Computed values

Calculations on tetragonal Cu1 Nb2 Sb3 (space group P-4m2, No. 115) (-1.5% uniaxial strain parallel to [001]) with r2SCAN+SOC yield a mean atomic volume of 19.7 Å^3/atom.
Calculations on rhombohedral Pd2 Zn3 (space group R-3m, No. 166) with GGA-PBEsol yield a mean atomic volume of 13.8 Å^3/atom.
Calculations on tetragonal Ag1 Cu1 Ge1 Te4 Zn1 (space group I-4, No. 82) (+0.75% (001) biaxial strain) with MACE-MPA-0 (machine-learned potential) yield a mean atomic volume of 30.2 Å^3/atom.
With GGA-PBEsol, we obtain for tetragonal Pd3 Zn1 (space group I4/mmm, No. 139) a mean atomic volume of 14.2 Å^3/atom.
With optB86b-vdW, we obtain for LaPdGa2Al4 (space group P4/mmm) a mean atomic volume of 18.9 Å^3/atom.
In the lab, unstrained As2 Nb1 (C2/m) shows a volume of 18.01 Å³/atom (295 K, diffraction). Calculations on monoclinic As2 Nb1 (space group C2/m, No. 12) (+1.5% (001) biaxial strain) with GGA-PBEsol yield a mean atomic volume of 18.1 Å^3/atom.
Calculations on cubic Ag3 Zn1 (space group Pm-3m, No. 221) with GGA-PBEsol yield a mean atomic volume of 16.0 Å^3/atom.
Calculations on orthorhombic Br2 Cl1 Na3 (space group Cmcm, No. 63) with SevenNet-l3i5 (machine-learned potential) yield a mean atomic volume of 26.3 Å^3/atom.
Calculations on monoclinic Al4 N2 P1 Sb1 (space group Pm, No. 6) (+1% uniaxial strain parallel to [001]) with BLYP yield a mean atomic volume of 17.2 Å^3/atom.
With r2SCAN+D3(BJ)-ATM, we obtain for monoclinic Ta4 W5 (space group C2/m, No. 12) a mean atomic volume of 16.6 Å^3/atom.
With GGA-PBEsol, we obtain for LaYO2Se (space group I4mm) a mean atomic volume of 18.6 Å^3/atom.
Experimentally, ZnO (P63mc) has a volume of 11.80 Å³/atom (diffraction). With TPSS, we obtain for rock-salt ZnO a mean atomic volume of 9.9 Å^3/atom.
In the lab, unstrained Mg2 O7 V2 (P-1) shows a volume of 12.13 Å³/atom (diffraction). With r²SCAN, we obtain for monoclinic Mg2 O7 V2 (space group C2/m, No. 12) (-0.5% (100) biaxial strain) a mean atomic volume of 12.0 Å^3/atom.
Calculations on tetragonal Al3 Mn1 Rh2 (space group P4/mmm, No. 123) (+1.5% (001) biaxial strain) with DFT-LDA yield a mean atomic volume of 12.8 Å^3/atom.
Calculations on tetragonal Al4 As1 S3 (space group I4/mmm, No. 139) (+3.6% uniaxial strain parallel to [001]) with r²SCAN yield a mean atomic volume of 17.6 Å^3/atom.
With r²SCAN, we obtain for monoclinic Cd1 Cs1 Na1 O2 (space group C2/m, No. 12) a mean atomic volume of 18.9 Å^3/atom.
Calculations on RuPb2 (space group I4/mcm) with SevenNet-l3i5 (machine-learned potential) yield a mean atomic volume of 22.6 Å^3/atom.
Calculations on ZnTiF6 (space group R-3) with r2SCAN+D3(BJ)-ATM yield a mean atomic volume of 12.5 Å^3/atom.
With GGA-PBEsol, we obtain for GdNbO4 (space group I41/amd) a mean atomic volume of 14.8 Å^3/atom.
With GGA-PBEsol, we obtain for Y3RuZn2 (space group P4/mmm) a mean atomic volume of 20.9 Å^3/atom.
Calculations on tetragonal Mn1 Ta5 (space group P4/mmm, No. 123) with MS-PBEl yield a mean atomic volume of 16.5 Å^3/atom.
Calculations on rhombohedral ordered MgHf0.5Ti0.5O3 (space group R3, No. 146) with SevenNet-l3i5 (machine-learned potential) yield a mean atomic volume of 11.0 Å^3/atom.
With r2SCAN+D3(BJ)-ATM, we obtain for tetragonal Cs1 Cu1 K4 O2 Se1 (space group P4/mmm, No. 123) (+0.75% uniaxial strain parallel to [001]) a mean atomic volume of 28.7 Å^3/atom.
With OFR2, we obtain for orthorhombic C1 Hf1 N1 Zr1 (space group Pmma, No. 51) a mean atomic volume of 12.1 Å^3/atom.